DFT results

| formula | space group | lab value | functional | volume [Å3/atom] |
|---|---|---|---|---|
| CdIrSc2 | Pmmm | - | r2SCAN | 19.2 |
| GaSm3C | Pm-3m | - | r2SCAN | 24.7 |
| Ni2Co(PO4)2 | P21 | - | r²SCAN+U | 10.9 |
| Rh23CrNb8 | P4/mmm | - | r2SCAN | 14.5 |
| Ir2BaO6 | P-31m | - | r2SCAN | 15.1 |
| GaTi2N MAX phase | - | - | r2SCAN | 12.9 |
| Li4CaP2 | R-3m | - | r2SCAN | 16.6 |
| Ta4Ag2O11 | R-3c | - | r2SCAN | 12.1 |
| AlFeZr | Cmcm | - | r2SCAN | 16.2 |
| BiSn2Te | R-3m | - | r²SCAN+rVV10 | 30.9 |
| Ti2MnPdSb2 | R3m | - | r2SCAN | 19.2 |
| Ba2Li2Se3 | R-3m | - | r²SCAN+rVV10 | 28.6 |
| Sc8Ag7Ba16NaO32 | I4/mmm | - | r2SCAN | 18.0 |
| Pd2SbTe | P-6m2 | - | r2SCAN | 21.3 |
| GdPaAs2 | P4/mmm | - | r2SCAN | 25.0 |
| defect chalcopyrite SnHg2Se4 | - | volume = 27.55 Å³/atom (diffraction) | HSE06 | 29.2 |
| Mg4Rh7As6 | Im-3m | volume = 15.43 Å³/atom (diffraction) | r2SCAN | 15.5 |
| Os2Si3 | P-4c2 | volume = 13.75 Å³/atom (diffraction) | r²SCAN+rVV10 | 13.9 |
| CdRh2Zr | Fm-3m | - | r2SCAN | 16.6 |
| HgMgS2 | I-42d | - | HSE06 | 24.2 |
| AlAu5Cu2 | Pbam | - | r2SCAN | 15.7 |
| NaInSe2 | R-3m | volume = 23.79 Å³/atom (diffraction) | HSE06 | 24.1 |
| ZrNi2Ge | P21/c | - | r2SCAN | 14.3 |
| Pd2Si3 | P63/mmc | - | r2SCAN | 15.7 |